DFT results

monoclinic HgZn7SeTe7 in Pm, No. 6, under uniaxial strain of +2% in the [001] direction, other dimensions fixed by HSE06@PBE => calculated Eg 1.19 eV
tetragonal LaNdCuO4 in I4mm, No. 107 by PBE => calculated Eg 0.00 eV
trigonal Al2AsSb in P3m1, No. 156, under uniaxial strain of -1% in the [1-100] direction by LDA => mean atomic volume 25.4 Å³/atom
Au3In in Pm-3m by LDA => mean atomic volume 17.5 Å³/atom; vs experimental value: Au3In (Pmmn): volume = 17.98 Å³/atom (diffraction)